Simulation summary

Formula & Space group & System & Theory & Remark & Result & measured \\
\hline
HfZrO4 & No. 115 & +2.4% uniaxial strain along [110] & PBE & without LO-TO splitting & maximum zone-center phonon frequency (no LO-TO splitting) 622 1/cm & - \\
In2PAs & No. 115 & +1.5% uniaxial strain along [001] & LDA & - & minimum optical phonon frequency ω_min at the Γ point (imaginary modes negative) 57.77 1/cm & - \\
ZnCdO2 & No. 156 & +1.5% biaxial strain in the (0001) plane & PBEsol & - & E_strained − E_unstrained 2.363 meV atom⁻¹; direction-averaged in-plane stress σ_ip (positive for tension) 1.908 GPa & - \\
Al4PAs2Sb & No. 25 & +3% biaxial strain in the (001) plane & r2SCAN & - & cell volume per atom 24.4 Å³ per atom & - \\
MoHfN & No. 31 & - & PBEsol & - & DOS at E_F 0.531 states/eV per atom & - \\
LiZnP & F-43m & +0.75% uniaxial strain along [110] & SCAN & doubtful & electron effective mass 0.32 m_e & - \\
Ru2HoGe2 & No. 139 & - & PBEsol & - & magnetic moment per atom 0.74 μB per atom & - \\
SnAuAg & No. 139 & - & MACE-MPA-0 (machine-learned potential) & without LO-TO splitting & maximum zone-center phonon frequency (no LO-TO splitting) 124 1/cm & - \\
MgGeN2 & P3m1 & - & HSE06 & - & calculated band-gap energy 1.26 eV & MgGeN2 (Pna21): band gap = 4.28 eV (film, optical transmittance) \\
GaB2N2P & No. 156 & at 10 GPa & GW (G₀W₀@PBE) & - & calculated band-gap energy 1.36 eV & - \\
In3Al2P5 & R3m & +2.4% uniaxial strain along [0001] & HSEsol & - & calculated band-gap energy 1.78 eV & In3Al2P5 (alloy, P63mc): band gap = 2.23 eV (nanostructure, 300 K, photoluminescence) \\
ReK2Cl3Br3 & No. 160 & +4.5% shear strain between [0001] and [1-100] & HSE06@PBE & - & largest local magnetic moment (spin contribution) 2.204 μB & - \\
Al5P4As & Imm2 & -3% uniaxial strain along [100] & PBEsol & - & minimum optical phonon frequency ω_min at the Γ point (imaginary modes negative) 82.70 1/cm & - \\
Ga3InO6 & No. 8 & -2.4% biaxial strain in the (100) plane & CHGNet 0.3.0 (machine-learned potential) & - & E_strained − E_unstrained 5.232 meV atom⁻¹; direction-averaged in-plane stress σ_ip (positive for tension) -2.733 GPa & - \\
InZnScC2 & No. 115 & - & PBEsol & doubtful & m_h* (harmonic average over directions) 0.347 m_e & - \\
AsSbSeTe2 & - & 2D form & PBE & - & IP 4.95 eV & - \\
MoS2 & - & sheet, on the lattice of TaS2 & PBE & - & DOS near E_F (about ±0.2 eV) 0.404 states/eV per atom & - \\
SbVC2 & - & 2D form & PBE & - & minimum optical phonon frequency ω_min at the Γ point (imaginary modes negative) 101.5 1/cm & - \\
B8N6PAs & No. 25 & at 4.5 GPa & PBE+D3(BJ) & - & longest N–X distance (X = first-shell neighbor) 1.592 angstrom; ΔV/V_0 -9.452 % & - \\
Co7Ge2Si2 & No. 156 & +2% biaxial strain in the (10-10) plane & LDA & - & DOS near E_F (about ±0.4 eV) 1.095 states/eV per atom; spin polarisation near the Fermi level -11.57 %; largest local magnetic moment (spin contribution) 0.476 μB; E_strained − E_unstrained 8.340 meV atom⁻¹; direction-averaged in-plane stress σ_ip (positive for tension) 5.941 GPa & - \\
Y5GaN6 & P-6m2 & - & MACE-MPA-0+D3(BJ) (machine-learned potential) & - & minimum optical phonon frequency ω_min at the Γ point (imaginary modes negative) 87.54 1/cm & - \\
GeSb2SeTe3 & - & 2D form & HSE06 & doubtful: the k-points may have missed a band edge, or a crossing of bands & IP 5.13 eV & - \\
body-centered cubic elemental potassium & - & - & rev-vdW-DF2 & - & cell volume per atom 73.6 Å³ per atom & volume = 75.62 Å³/atom (diffraction) \\
AlGa4InP6 & No. 146 & - & PBEsol & - & lattice parameter a 6.734 angstrom; c lattice constant 19.22 angstrom; ρ 4.003 g/cm^3; mean nearest-neighbour distance 2.370 angstrom & - \\
AgBPb & P63/mmc & - & PBE & - & calculated band-gap energy 0.00 eV & - \\
TbInAs & P-6m2 & - & MACE-MPA-0 (machine-learned potential) & without LO-TO splitting & maximum zone-center phonon frequency (no LO-TO splitting) 178 1/cm & - \\
ZnMg3O4 & No. 65 & - & PET-OMat-S (machine-learned potential) & - & minimum optical phonon frequency ω_min at the Γ point (imaginary modes negative) 146.5 1/cm & - \\
CSi3 & No. 156 & +0.5% biaxial strain in the (0001) plane & GFN1-xTB (tight binding) & - & DOS near E_F (about ±0.2 eV) 0.124 states/eV per atom; E_strained − E_unstrained 0.475 meV atom⁻¹; direction-averaged in-plane stress σ_ip (positive for tension) 1.071 GPa & - \\
CrZr2HfF12 & No. 166 & +2.4% biaxial strain in the (0001) plane & PBEsol & doubtful & magnetic moment per atom 0.28 μB per atom & - \\
YGa5N6 & No. 156 & - & PBE & - & static dielectric constant ε_0 12.4 & - \\
Zn3CdS4 & No. 6 & -2.4% biaxial strain in the (100) plane & PET-OMat-S (machine-learned potential) & - & E_strained − E_unstrained 9.913 meV atom⁻¹; direction-averaged in-plane stress σ_ip (positive for tension) -3.159 GPa & - \\
WP & P63mc & - & WC & - & DOS near E_F (about ±0.2 eV) 0.661 states/eV per atom; mean Fermi speed 4.406 10⁵ m/s & - \\